Computed values

crystal & space group & case & expt. & functional & remark & calculated smallest direct gap [eV] \\
\hline
rhombohedral GeS & R3m & (11$\bar{2}$0) slab, film 3.8 angstroms in thickness & bulk GeS (Pnma): smallest direct gap 1.59 eV (single crystal, 295 K, photoreflectance) & DFT (PBE) & doubtful: the cells may differ in a second way, such as a distortion that only some of them made, so their differences needn't come from the stated change & 1.672 \\